AgGaSe2 [P-4m2, No. 115] (ε_[110] = +1.6%, uniaxial) was studied in PET-OMat-S (machine-learned potential), where its orientation-averaged phonon thermal conductivity at 300 K equals 2.020 W/m-K, its lattice thermal conductivity perpendicular to the c axis at 300 K equals 2.267 W/m-K, its lattice thermal conductivity parallel to c (300 K) equals 1.526 W/m-K and its isotropic average of the lattice thermal conductivity tensor at 300 K in the absence of isotopic disorder equals 2.032 W/m-K. Experiment gives unstrained AgGaSe2 (I-42d) a thermal conductivity of 1.1 W/(m K) (single crystal, in the basal plane) and a thermal conductivity of 1 W/(m K) (single crystal, along c). Experiment gives unstrained AgGaSe2 (chalcopyrite, I-42d) a thermal conductivity of 0.011 W/(cm K) (single crystal). Pt3Zn [I4/mmm, No. 139] was studied in PET-OMat-S (machine-learned potential), where its formation enthalpy equals -0.3 eV atom⁻¹. Within PET-OMat-S (machine-learned potential), TlBiS2 [R3m, No. 160] is found to have an atomic volume of 28 Å^3/atom. In the lab, TlBiS2 (R-3m) shows a volume of 26.59 Å³/atom (295 K, diffraction). Within r²SCAN+SOC, HgCd2Sn2Te5 [Imm2, No. 44] (in the unit cell of HgPb2Sn2Te5) is found to have an electronic density of states near the Fermi level (within about 0.2 eV) of 0.279 states/eV per atom. Within DFT-LDA, MgZrRuAg [P4mm, No. 99] is found to have an atomic volume of 17 Å^3/atom. Within DFT-LDA, L12 TiPt3 is found to have an atomic volume of 14 Å^3/atom. Measurements on TiPt3 (Pm-3m) find a volume of 14.80 Å³/atom (diffraction). Ti2HfSn [Cmcm, No. 63] was studied in hybrid DFT (HSE06), where its computed bandgap equals 0.0 eV. Ag2MgGeS2Se2 [Fmm2] was studied in DFT (PBEsol), where its bulk modulus B_0 equals 59 GPa.